Calculations on Ti4N3 in Cmmm with r2SCAN yield a cell parameter a of 5.959 Å, a cell parameter along the b axis of 8.405 Å and a lattice constant c of 2.997 Å.
Calculations on In2S2Se in Cm with HSE06 yield a cell parameter a of 14.86 Å, a cell parameter along the b axis of 14.87 Å and a lattice constant c of 13.68 Å.
With HSE06, we obtain for barium at the cesium position in CsKCl2F2 in I4mm (substitution level 1/5) a cell parameter a of 3.994 Å, a lattice constant c of 19.80 Å, an average of the 5 shortest interatomic distances from the doping site of 2.553 Å and a volume change per atom of -1.943 %.
With PBEsol, we obtain for Ni5AuCo2 in I4/mmm a cell parameter a of 5.063 Å, a lattice constant c of 7.068 Å, a calculated density of 11.15 g/cm^3, an average nearest-neighbour interatomic distance of 2.515 Å and an average distance between Co and its 12 nearest neighbours of 2.521 Å.
With PBEsol, we obtain for Pt3Ni5 in R3m a cell parameter a of 2.639 Å and a lattice constant c of 49.75 Å.
Calculations on barium at the yttrium position in A-type yttrium sesquioxide (substitution level 1/18) with r2SCAN yield a cell parameter a of 3.694 Å, a lattice constant c of 5.880 Å, an average of the 7 shortest interatomic distances from the doping site of 2.631 Å and a volume change per atom of 2.667 %.
With r2SCAN, we obtain for La3RhIn3Si2 in P31m a cell parameter a of 7.471 Å and a lattice constant c of 4.504 Å.
With r2SCAN, we obtain for Ti3C2Si in P63/mmc a cell parameter a of 3.067 Å and a lattice constant c of 17.68 Å. As measured, it has a = 3.06, c = 17.69 Å.
With PBEsol, we obtain for RbAgF3 in I4/mcm a cell parameter a of 6.147 Å and a lattice constant c of 8.675 Å. In the lab, RbAgF3 (I4/mcm) shows a = 6.339, c = 8.437 Å (tetragonal distorted perovskite, 300 K, powder XRD).
Calculations on Mo substituting for Ta in L12 TaRh3 in Pm-3m (1 in 8) with r2SCAN yield a cell parameter a of 3.859 Å, an average of the 12 shortest interatomic distances from the doping site of 2.707 Å and a volume change per atom of -0.338 %.
Calculations on neodymium at the gadolinium position (9-fold site) in X1-gadolinium orthosilicate (substitution level 1/8) with PBEsol yield a cell parameter a of 9.127 Å, a cell parameter along the b axis of 7.016 Å, a lattice constant c of 6.733 Å, an average of the 9 shortest interatomic distances from the doping site of 2.500 Å and a volume change per atom of 0.629 %.
Calculations on Pt9Pd2Zn in P4/mmm with r2SCAN yield a cell parameter a of 3.903 Å and a lattice constant c of 11.84 Å.
With HSE06, we obtain for phosphorus at the nitrogen position in Lu2C3N6 in R32 (substitution level 1/24) a cell parameter a of 6.300 Å, a lattice constant c of 14.91 Å, an avg. dopant–NN distance of 1.669 Å and a volume change per atom of 0.744 %.
With r2SCAN, we obtain for In4AlN3P2 in R3m a cell parameter a of 3.676 Å, a lattice constant c of 46.36 Å, a calculated density of 5.419 g/cm^3, an average nearest-neighbour interatomic distance of 2.192 Å and a minimum interatomic distance of 1.853 Å.
With r2SCAN, we obtain for Sc5SiSe4 in I4/m a cell parameter a of 8.690 Å, a lattice constant c of 5.447 Å, a calculated density of 4.592 g/cm^3, an average nearest-neighbour interatomic distance of 2.667 Å and an average distance between Si and its 6 nearest neighbours of 2.646 Å.
Calculations on bromine at the selenium position (6-fold site) in Sb2Se2Te in R3m (substitution level 1/14) with r2SCAN+D3(BJ) yield a cell parameter a of 4.161 Å, a lattice constant c of 29.37 Å, an average of the 6 shortest interatomic distances from the doping site of 3.155 Å and a volume change per atom of 1.676 %.
Calculations on YScCu2O4 in C2/m with r2SCAN yield a cell parameter a of 5.860 Å, a cell parameter along the b axis of 3.383 Å, a lattice constant c of 11.39 Å, a calculated density of 4.779 g/cm^3, an average nearest-neighbour interatomic distance of 1.917 Å and an average distance between Y and its 6 nearest neighbours of 2.242 Å.
Calculations on Sc3Ru2Co in Cmmm with r2SCAN yield a cell parameter a of 4.473 Å, a cell parameter along the b axis of 13.41 Å, a lattice constant c of 3.170 Å, a calculated density of 6.913 g/cm^3, an average nearest-neighbour interatomic distance of 2.725 Å and a minimum interatomic distance of 2.721 Å.
With r2SCAN, we obtain for tellurium at the boron position in hexagonal tantalum diboride (substitution level 1/16) a cell parameter a of 3.176 Å, a lattice constant c of 3.508 Å, an average of the 3 shortest interatomic distances from the doping site of 2.180 Å and a volume change per atom of 12.11 %.
Calculations on Zn2Hg2SSe3 in Cm with r2SCAN yield a cell parameter a of 7.148 Å, a cell parameter along the b axis of 4.129 Å, a lattice constant c of 13.83 Å, a calculated density of 6.616 g/cm^3, an average nearest-neighbour interatomic distance of 2.483 Å and an average distance between S and its 4 nearest neighbours of 2.497 Å.
Calculations on W substituting for Cr in CrPt2Ni in P4/mmm (12.5% W) with r2SCAN yield a cell parameter a of 3.846 Å, a lattice constant c of 3.717 Å, an average of the 12 shortest interatomic distances from the doping site of 2.670 Å and a volume change per atom of 0.590 %.
With r2SCAN, we obtain for zinc at the gold position (site 1 of 3) in Mg4YAu5 in P4/mmm (substitution level 1/20) (remark: doubtful: the k-mesh, or the interpolation on it, may be too coarse) a cell parameter a of 3.337 Å and a lattice constant c of 16.69 Å.
With r2SCAN, we obtain for titanium at the aluminum position in CsCl-type IrAl (substitution level 1/16) a cell parameter a of 3.001 Å, an average of the 8 shortest interatomic distances from the doping site of 2.608 Å and a volume change per atom of 0.770 %.
With r2SCAN, we obtain for silver at the magnesium position in MgZnSe2 in I-42d (substitution level 1/8) a cell parameter a of 5.787 Å, a lattice constant c of 11.68 Å, an average of the 4 shortest interatomic distances from the doping site of 2.617 Å and a volume change per atom of 0.062 %.
With PBEsol, we obtain for PdSeI2 in P-1 a cell parameter a of 4.076 Å, a cell parameter along the b axis of 6.856 Å, a lattice constant c of 8.845 Å, a calculated density of 6.470 g/cm^3, an average nearest-neighbour interatomic distance of 2.552 Å and a minimum interatomic distance of 2.439 Å.
Calculations on Cl substituting for Te in Nb3Te in Pm-3n (1 in 16) with r2SCAN yield a cell parameter a of 5.267 Å, an average of the 12 shortest interatomic distances from the doping site of 2.994 Å and a volume change per atom of -0.015 %.
Calculations on CdZn2Se2Te in P3m1 with r2SCAN yield a cell parameter a of 4.220 Å and a lattice constant c of 10.36 Å.
Calculations on gallium at the zinc position in Sr2ZnO3 in C2/c (substitution level 1/4) with r2SCAN yield a cell parameter a of 5.506 Å, a cell parameter along the b axis of 11.03 Å, a lattice constant c of 11.96 Å, an average of the 4 shortest interatomic distances from the doping site of 1.949 Å and a volume change per atom of 0.169 %.
With r2SCAN, we obtain for CaCoNiSi2 in I-4m2 a cell parameter a of 3.889 Å, a lattice constant c of 9.845 Å, a calculated density of 4.771 g/cm^3, an average nearest-neighbour interatomic distance of 2.427 Å and a minimum interatomic distance of 2.276 Å.
Calculations on TiNi5As in P4/mmm with r2SCAN yield a cell parameter a of 3.617 Å and a lattice constant c of 6.541 Å.
With r2SCAN, we obtain for copper at the rhodium position (site 2 of 5) in CrFeRh14 in P4/mmm (substitution level 1/28) a cell parameter a of 5.354 Å, a lattice constant c of 7.567 Å, an average of the 12 shortest interatomic distances from the doping site of 2.686 Å and a volume change per atom of -0.496 %.
With HSE06+D3, we obtain for InAl3Te2S2 in Cm a cell parameter a of 6.691 Å, a cell parameter along the b axis of 3.865 Å, a lattice constant c of 16.93 Å, a calculated density of 3.906 g/cm^3, an average nearest-neighbour interatomic distance of 2.523 Å and an average distance between Al and its 4 nearest neighbours of 2.502 Å.